Ca2Be4As3P (P1), neutral P vacancy, 50-atom cell by r²SCAN → average nearest-neighbor outward relaxation at the defect site 0.125 Å, largest host-atom relaxation distance 0.282 Å
Na8MgIn3Pb4 (P-6m2) by GGA-PBE → calculated bandgap 0.00 eV
MnGe (P213), (001) surface, 9.4 Å film by rSCAN → average DOS within approximately ±0.2 eV of the Fermi level 0.505 states/eV per atom, spin polarisation near the Fermi level -32.17 %, highest spin magnetic moment among all atomic sites 3.309 μB
RbLiO (P63/mmc) by HSE06@PBE → calculated bandgap 4.32 eV
CrGaS2Br2 (Pmm2) by LDA (remark: doubtful: the gap is so narrow that the bands may be inverted) → electron effective mass m* 0.25 m0
Pd2SnGe (Pmn21), (100) surface, 7.1 Å film by GGA-PBE → work function 4.38 eV
cubic SrTiO3 (Pm-3m) by SCAN → calculated bandgap 2.23 eV [lab value: band gap = 3.2 eV (powder, photoelectrochemical photocurrent spectrum)]
Bi2Se3, Sb_Se (3-fold site) in a sheet, 4.76% Sb doping by GGA-PBEsol (remark: doubtful) → total spin moment per cell 0.481 μB, highest spin magnetic moment among all atomic sites 0.048 μB
wurtzite GaSb (P63mc), (10-10) surface plane, d_slab = 11.2 Å by r²SCAN → nearest-neighbor distance averaged over all atoms 2.625 Å, vertical distance between the film's topmost and bottommost nuclei 9.308 Å, closest atom–atom distance 2.572 Å
chalcopyrite ZnSnP2 (I-42d), (110) surface plane, d_slab = 7.9 Å by GGA-PBE → VBM depth below vacuum 5.10 eV [lab value: ZnSnP2 (I-42d): ionisation energy = 5.2 eV]
AlBAs2 (R3m), (11-20) surface plane, d_slab = 5.6 Å by r²SCAN → work function 5.21 eV
RuAl2 (I4/mmm), (100) surface, 7.9 Å film by MACE-MPA-0+D3(BJ) (machine-learned potential) → γ_surf 2.78 J m⁻²
HP3-SiS2, (110) surface plane, d_slab = 12.0 Å by HSE06@PBE → calculated bandgap 3.59 eV
B2 PdAl (Pm-3m), (110) surface plane, d_slab = 6.5 Å by SevenNet-0 (machine-learned potential) → γ_surf 1.02 J m⁻²
MnB2 (P6/mmm), neutral Mn-on-B antisite, 24-atom cell, Mn-rich by GGA-PBEsol → formation enthalpy 2.81 eV
γ-InSe (R3m), 2D form, 3 layers thick by PBE+D3(BJ) → CBM depth below vacuum 4.70 eV [lab value: InSe (layered, R3m): electron affinity = 4.45 eV (few layers)]
Al8P3As5 (Cm), neutral As vacancy (site 1 of 5), 32-atom cell by MS2 (remark: doubtful) → total spin moment per cell 0.111 μB, highest spin magnetic moment among all atomic sites 0.029 μB
InAgTe2 (P-421m), (100) surface, 3.7 Å film by GGA-PBE → CBM depth below vacuum 4.47 eV
Ni2GaAs (Pmc21), (010) surface plane, d_slab = 11.4 Å by GGA-PBEsol → nearest-neighbor distance averaged over all atoms 2.309 Å, vertical distance between the film's topmost and bottommost nuclei 9.712 Å, closest atom–atom distance 2.228 Å
MgPb3I8 (P2/m), neutral Pb vacancy (site 2 of 2), 24-atom cell, from the pure elements by PBE+D3(BJ) → formation enthalpy 3.34 eV
VNiSi (F-43m), (110) surface plane, d_slab = 3.8 Å by GGA-PBEsol (remark: doubtful) → average DOS within approximately ±0.2 eV of the Fermi level 0.418 states/eV per atom, spin polarisation near the Fermi level 48.62 %
SrNb3O6 (R3m), Y_Sr, sublattice concentration 1/7 by GGA-PBEsol → substitutional energy -0.46 eV
MnP-type PdGe (Pnma), neutral Ge interstitial, 32-atom cell, Ge-rich by r²SCAN (remark: doubtful: it includes the strain energy of another functional's geometry) → formation enthalpy 3.50 eV
PdAs2 (Pa-3), Sn_As, sublattice concentration 1/16 by GGA-PBE → average DOS within approximately ±0.4 eV of the Fermi level 0.334 states/eV per atom
CuAl2-type CrSb2 (I4/mcm), Vac_Cr⁰, simulation box of 24 atoms by GGA-PBE → average nearest-neighbor outward relaxation at the defect site 0.042 Å, largest host-atom relaxation distance 0.095 Å
ordered Sc0.6In0.4N (C2/m), Ca_Sc (site 1 of 2), sublattice concentration 1/9 by optB88-vdW (remark: doubtful: it includes the strain energy of another functional's geometry) → substitutional energy 2.64 eV
KRb2Bi (F-43m) by r²SCAN+D3(BJ) (remark: doubtful: it includes the strain energy of another functional's geometry) → E_f -0.51 eV atom⁻¹
Mg3Cu2As2Te (P4/mmm), Cu_i⁰, 32-atom supercell, referenced to the pure elements by GGA-PBEsol → formation enthalpy 0.36 eV
Ti3Nb2N5 (Immm), (001) surface plane, d_slab = 7.6 Å by LDA (VWN) → average DOS within approximately ±0.2 eV of the Fermi level 0.518 states/eV per atom
AlN (Fm-3m), (110) surface, 11.5 Å film by MEAM (force field) → γ_surf 2.70 J m⁻²
alpha-ZrSi (Pnma), (010) surface plane, d_slab = 7.6 Å by GGA-PBE → work function 3.54 eV
Hg3Bi2S2Cl8 (C2/m) by SevenNet-l3i5+D3(BJ) (machine-learned potential) → volume per atom 26.7 A^3/atom [lab value: volume = 26.40 Å³/atom (293 K, diffraction)]